Simulation summary

sodium hexafluorostannate [P-31m]; DD-r2SCANH; calculated energy gap: 12.0 eV
AcNaSr<sub>2</sub>Te<sub>4</sub> [P2/m]; hybrid DFT (HSE06); calculated energy gap: 1.9 eV
CLaN<sub>2</sub>O<sub>2</sub>Y [P3m1]; PBE0; calculated energy gap: 5.9 eV
AgCuMgSnTe<sub>4</sub> [I-4], +1% uniaxial strain along [001]; hybrid DFT (HSE06); calculated energy gap: 0.9 eV
Al<sub>3</sub>AsP<sub>2</sub> [P3m1], at 1 GPa; N12-SX; calculated energy gap: 2.1 eV
CGe<sub>2</sub>Pt<sub>3</sub>Zr<sub>3</sub> [I-4m2]; hybrid DFT (HSE06); calculated energy gap: 0.9 eV
PtSbSc [F-43m], on the lattice of YPtSb; optB88-vdW; calculated energy gap: 0.0 eV
Al<sub>3</sub>B<sub>2</sub>N<sub>2</sub>P<sub>3</sub> [R3m]; rMS-RPBEl; calculated energy gap: 0.0 eV
CdSe<sub>6</sub>Zn<sub>5</sub> [P3m1], on the lattice of MgZn5Se6; DFT (PBEsol); calculated energy gap: 0.9 eV; vs measured: unstrained CdSe6Zn5 (alloy, F-43m): band gap = 2.43 eV (295 K, free-exciton photoluminescence)
Hf<sub>2</sub>N<sub>2</sub>Ti [C2/m]; HSE12+SOC; calculated energy gap: 0.0 eV
BrCa<sub>2</sub>H<sub>3</sub> [P-3m1]; hybrid DFT (HSE06); calculated energy gap: 2.5 eV
Cd<sub>2</sub>Pb<sub>2</sub>S<sub>3</sub>Se [R-3m]; HISS+SOC; calculated energy gap: 1.1 eV
ordered GaAs<sub>0.25</sub>Sb<sub>0.75</sub> [Pmm2]; LAK; calculated energy gap: 0.5 eV; vs measured: GaAs0.25Sb0.75 (alloy, F-43m): band gap = 0.68 eV (polycrystal, 300 K, optical)
Ge<sub>2</sub>Sc<sub>6</sub>Se<sub>3</sub>Si [C2/m]; DFT (PBEsol); calculated energy gap: 0.0 eV
In2AlP2As [P3m1], -4.5% biaxial strain in the (0001) plane, other dimensions held; hybrid DFT (HSE06); calculated energy gap: 1.9 eV
MoZr<sub>5</sub> [C2/m], +2.4% biaxial strain in the (001) plane; DFT (LDA); calculated energy gap: 0.0 eV